DFT results

Mo3 Se4 Te4 W1 (space group Pm, monoclinic), As_Te (site 4 of 4), 12.5% As
functional: rev-vdW-DF2
a: 5.899 Å
unit-cell parameter b: 3.406 Å
unit cell dimension c: 13.49 Å
average nearest-neighbor distance at the 3-coordinate dopant site: 2.573 Å
relative change in volume per atom: -1.778 %

B20 PtAl (space group P213, cubic), Zn_Al, 1 in 16
functional: GGA-PBEsol
a: 4.864 Å
average nearest-neighbor distance at the 7-coordinate dopant site: 2.637 Å
relative change in volume per atom: -0.004 %

Mo2 Nb1 S8 W1 (space group P1, triclinic), P_S (site 5 of 8), 1 in 24
functional: r2SCAN+D3(BJ)
a: 3.227 Å
unit-cell parameter b: 7.054 Å
unit cell dimension c: 9.555 Å
average nearest-neighbor distance at the 3-coordinate dopant site: 2.408 Å
relative change in volume per atom: -0.534 %

Cd3 S2 Te1 (space group Cm, monoclinic), I_Te, 1 in 6
functional: r²SCAN
a: 7.520 Å
unit-cell parameter b: 13.06 Å
unit cell dimension c: 7.037 Å
average nearest-neighbor distance at the 4-coordinate dopant site: 3.080 Å
relative change in volume per atom: 1.494 %

N2 Nb1 Ta1 (space group Imm2, orthorhombic)
functional: GGA-PBE
a: 2.913 Å
unit-cell parameter b: 2.914 Å
unit cell dimension c: 10.31 Å

C4 Si3 Ta1 (space group P3m1, trigonal)
functional: GGA-PBEsol
a: 3.145 Å
unit cell dimension c: 10.54 Å
density: 5.761 g/cm³
mean nearest-neighbour (NN) spacing: 1.916 Å
shortest interatomic distance: 1.886 Å

TiCrCN (space group R3m)
functional: GGA-PBEsol
remark: not the ground state
a: 2.957 Å
unit cell dimension c: 14.17 Å
density: 5.842 g/cm³
mean nearest-neighbour (NN) spacing: 2.046 Å
shortest interatomic distance: 2.009 Å

Ag3 Sb1 (space group Pmm2, orthorhombic)
functional: DFT-LDA
remark: doubtful: the k-mesh, or the interpolation on it, may be too coarse
a: 3.240 Å
unit-cell parameter b: 4.592 Å
unit cell dimension c: 4.920 Å
expt.: a = 2.979, b = 4.813, c = 5.215 Å (diffraction, on the paper's own axes)